{"compound": "orthorhombic ordered Si0.5Ge0.5", "space_group": "Amm2", "method": "DFT-HSE06", "remark": "without LO-TO splitting", "top optical phonon [cm⁻¹]": 485, "experiment": "Si0.5Ge0.5 (diamond-type random alloy, Fd-3m): highest zone-centre phonon 490 cm⁻¹ (film, 300 K, Raman scattering)"}
{"compound": "monoclinic TaCa4SbN6", "space_group": "C2", "method": "EV93", "mean electronic relative permittivity": 5.660, "long-wavelength refractive index (mean over directions)": 2.379}
{"compound": "K2Cd2OSe2", "space_group": "C2/m", "method": "DFT-HSE06", "volume [Å³ per atom]": 25.9}
{"compound": "Ni2PdS4", "space_group": "Cmmm", "system": "at 12 GPa", "method": "DFT-PBEsol", "remark": "without LO-TO splitting", "top optical phonon [cm⁻¹]": 352}
{"compound": "hexagonal Cu3Ni2Pt", "space_group": "P-6m2", "method": "AM05", "density of states within about 0.2 eV of the Fermi level [states/eV per atom]": 0.804}
{"compound": "monoclinic tellurium dioxide", "space_group": "C2", "method": "DD-PBE0", "calculated smallest direct gap [eV]": 4.341, "experiment": "TeO2 (alpha-TeO2 (paratellurite), P41212): smallest direct gap 3.79 eV (powder, diffuse reflectance spectroscopy)"}
{"compound": "tetragonal ScBaSiF", "space_group": "P4/nmm", "system": "+1.5% biaxial strain in the (100) plane, other dimensions held", "method": "optB88-vdW", "calculated smallest direct gap [eV]": 0.589}
{"compound": "orthorhombic Sn2MgS2Se", "space_group": "Immm", "method": "mTASK", "mean electron mass [electron masses]": 0.27}
{"compound": "orthorhombic ordered Ga0.5Al0.5As0.5Sb0.5", "space_group": "Pmc21", "system": "+1% biaxial strain in the (100) plane, other dimensions held", "method": "DFT-r2SCAN", "calculated band gap [eV]": 0.47}
{"compound": "rhombohedral Sr2AsPS6", "space_group": "R3", "method": "r2SCAN+D3(BJ)", "energy of formation [eV per atom]": -1.19}
{"compound": "trigonal Ti3S4Te2", "space_group": "P-3m1", "method": "rVV10", "calculated band gap [eV]": 0.00}
{"compound": "BeCd3S4", "space_group": "P-43m", "system": "-0.5% biaxial strain in the (001) plane", "method": "DFT-r2SCAN", "volume [Å³ per atom]": 22.1}
{"compound": "hexagonal boron nitride", "space_group": "P-6m2", "system": "-3% uniaxial strain along [1-100]", "method": "GFN1-xTB (tight binding)", "lowest optical phonon at the zone centre (negative if imaginary) [cm⁻¹]": 10.93}
{"compound": "monoclinic TlSbF4", "space_group": "C2", "system": "-2% biaxial strain in the (001) plane", "method": "DFT-HSE06", "remark": "without LO-TO splitting", "top optical phonon [cm⁻¹]": 523}
{"compound": "Zr2MoIn", "space_group": "P4/mmm", "method": "PET-OMat-S (machine-learned potential)", "lowest optical phonon at the zone centre (negative if imaginary) [cm⁻¹]": 107.7}
{"compound": "L10 AuCu", "space_group": "P4/mmm", "system": "+1% uniaxial strain along [110]", "method": "PET-OMat-S (machine-learned potential)", "remark": "without LO-TO splitting", "top optical phonon [cm⁻¹]": 187}
{"compound": "C54-titanium disilicide", "method": "TASK", "density of states within about 0.2 eV of the Fermi level [states/eV per atom]": 0.319}
{"compound": "TiTe2Se", "space_group": "P21/m", "method": "TM", "remark": "doubtful: it includes the strain energy of another functional's geometry", "energy of mixing from TiSe3 and TiTe3 in the P21/m structure [meV/atom]": -23.11}
{"compound": "KMgCuS2", "space_group": "P2/c", "system": "at 1.5 GPa", "method": "DD-RSH-CAM", "calculated smallest direct gap [eV]": 4.644}
{"compound": "tetragonal AgCuBeGeS4", "space_group": "I-4", "system": "on the lattice of BeCuAgGeSe4", "method": "DFT-r2SCAN", "remark": "without LO-TO splitting", "top optical phonon [cm⁻¹]": 423}
{"compound": "tetragonal GaPd2Mg", "space_group": "P4/mmm", "method": "DFT-HSE06", "remark": "doubtful: it relaxed to a cell whose proportions differ from the given one's by over 8%", "energy of formation [eV per atom]": -0.87}
{"compound": "fluorite-type cobalt disilicide", "space_group": "Fm-3m", "system": "-3% uniaxial strain along [111]", "method": "r2SCAN-L", "volume [Å³ per atom]": 12.4, "experiment": "unstrained CoSi2 (Fm-3m): volume 12.87 Å³/atom (diffraction)"}
{"compound": "orthorhombic In3RhPd5Gd3", "space_group": "Imm2", "method": "DFT-PBEsol", "bulk modulus [GPa]": 119}
{"compound": "monoclinic SnInAg10", "space_group": "C2/m", "system": "-1.5% biaxial strain in the (001) plane", "method": "DFT-HSE06", "calculated band gap [eV]": 0.00}